First-principles data

compound; symmetry; system; measured; method; remark; result
A-type La₂O₃; -; (10-10) in-plane biaxial strain of -0.75%; unstrained La2O3 (P-3m1): band gap = 5.5 eV (optical edge); DFT-PBEsol; -; calculated band gap 3.73 eV
tetragonal ZrSn₂HfO₈; I-4; -; -; rSCAN; doubtful: it includes the strain energy of another functional's geometry; formation energy -2.76 eV per atom
alpha-GeSe; -; -; formation enthalpy = -50.3 kJ/mol (298.15 K); PET-OMat-S (machine-learned potential); doubtful: it includes the strain energy of another functional's geometry; formation energy -0.22 eV per atom
α-Cs3Sb2Cl9; P321; -2.25% biaxial strain in the (11-20) plane; -; DFT-PBE; -; strain normal to the (11-20) plane 2.697 %
galena (PbS); Fm-3m; -; volume = 25.86 Å³/atom (120 K, diffraction); DFT-PBEsol; -; volume 25.7 Å³ per atom
monoclinic BiSbSe₂Br₂; P2₁/m; -; -; DFT-HSE06; -; calculated smallest direct gap 2.110 eV
triclinic Cd₄S₂TeSe; P1; -; -; SevenNet-0 (machine-learned potential); -; formation energy -0.58 eV per atom
rhombohedral WMo₃; R-3m; -; -; DFT-PBE; -; "density of states within about 0.2 eV of the Fermi level 0.586 states/eV per atom; mean Fermi velocity 7.382 10⁵ m/s"
ScInN2; P4/mmm; +2.25% shear strain between [100] and [001]; -; DFT-HSE06; -; calculated band gap 1.66 eV
wurtzite ZnO; -; under uniaxial strain of -2% in the [11-20] direction; -; DFT-PBE; -; lowest optical phonon at the zone centre (negative if imaginary) 91.77 cm⁻¹
cubic TaNbW₂; F-43m; external pressure of 12 GPa; -; DFT-PBE; -; lowest optical phonon at the zone centre (negative if imaginary) 172.7 cm⁻¹
MgSn2TeO6; Fm-3m; -; -; DFT-r2SCAN; doubtful; hole mass (harmonic mean over directions) 0.583 m_e
rhombohedral Al₂NP; R3m; [1-100] axis strained by +1.6%, remaining dimensions unchanged; -; r²SCAN+D3(BJ)-ATM; without LO-TO splitting; highest zone-center phonon 658 cm⁻¹
hexagonal TiReS₂Se₂; P-6m2; -2.25% biaxial (0001) strain at constant perpendicular cell length; -; LAK; doubtful; magnetic moment 0.17 μB per atom
Mg3InGaO6; R3m; -1.5% uniaxial strain along [0001]; -; DFT-PBE; -; calculated band gap 2.17 eV
orthorhombic TiSi₂O₆; C222; (001) in-plane biaxial strain of +1%; -; DFT (LDA); -; volume 15.4 Å³ per atom
orthorhombic Y₃ScIn₂N₆; Pmmm; (001) in-plane biaxial strain of +1%; -; DFT-r2SCAN; -; "lattice constant a 3.413 Å; lattice constant b 4.805 Å; lattice constant c 10.07 Å; density 6.289 g/cm³; mean distance to the nearest neighbour 2.378 Å; shortest distance from N to its first shell of neighbours 2.324 Å"
Sn3N4; I-43d; -; -; DFT-PBEsol; without LO-TO splitting; highest zone-center phonon 700 cm⁻¹
TlGaBi2; P4/mmm; on the lattice of TlInBi2; -; PBE+SOC; -; calculated band gap 0.00 eV
triclinic AlInSiGeO₇; P1; -; -; DFT (LDA); -; calculated smallest direct gap 2.806 eV
tetragonal Sr₂HfRuO₆; P4/mbm; (001) in-plane biaxial strain of +1%; -; DFT-r2SCAN; -; strain normal to the (001) plane -0.562 %
TiAl3-type TaGa₃; -; -; volume = 16.05 Å³/atom (diffraction); DFT-r2SCAN; -; volume 15.6 Å³ per atom
monoclinic Hf₂V₂Si₃Ge; Pm; (001) in-plane biaxial strain of +1.6%; -; DFT-r2SCAN; -; "lattice constant a 5.126 Å; lattice constant b 3.695 Å; lattice constant c 7.019 Å; density 8.183 g/cm³; mean distance to the nearest neighbour 2.516 Å; shortest distance from V to its first shell of neighbours 2.515 Å"
Cs4BiTaBr12; P-3m1; -; -; PET-MAD-S 1.6+D3(BJ) (machine-learned potential); -; "shear modulus (Hill average) 7.24 GPa; Young's modulus (Hill average) 17.94 GPa; elastic constant C11 23.92 GPa; elastic constant C12 6.52 GPa; elastic constant C13 5.36 GPa; elastic constant C33 20.73 GPa"
monoclinic Al₄SbN₃; Cm; keeping the Al₄AsN₃ lattice; -; HSE03; -; calculated band gap 0.00 eV
cubic Li₆MgF₈; Fm-3m; (110) in-plane biaxial strain of +1%; -; DFT-PBEsol; -; "density 2.622 g/cm³; mean distance to the nearest neighbour 1.999 Å; shortest distance from F to its first shell of neighbours 1.944 Å; longest distance from F to its first shell of neighbours 2.068 Å; strain normal to the (110) plane -0.474 %"
rhombohedral Ga₂TeS; R-3m; (10-10) in-plane biaxial strain of +1%; -; DFT-PBEsol; -; "density of states within about 0.2 eV of the Fermi level 0.423 states/eV per atom; mean Fermi velocity 8.438 10⁵ m/s; energy relative to the unstrained cell 1.259 meV/atom; mean in-plane stress, positive in tension 0.981 GPa"
rocksalt LaS; Fm-3m; external pressure of 3 GPa; -; DFT-PBE; -; "density of states within about 0.2 eV of the Fermi level 0.456 states/eV per atom; mean Fermi velocity 8.698 10⁵ m/s"
cubic Mn₆CdO₈; Fm-3m; -; -; PBE+U; -; volume 15.1 Å³ per atom
monoclinic Ta₃VO₁₀; Pm; -; -; vdW-DF-C09; -; formation energy -2.88 eV per atom
orthorhombic MnFe₂Ni₃; Pmma; -; -; DFT-PBE; -; "density of states within about 0.4 eV of the Fermi level 1.026 states/eV per atom; spin polarisation near the Fermi level -12.09 %; largest spin moment on one atom 2.653 μB"
tetragonal SnSi₃; P-4m2; keeping the GeSi₃ lattice; -; PW91; doubtful; density of states within about 0.2 eV of the Fermi level 0.022 states/eV per atom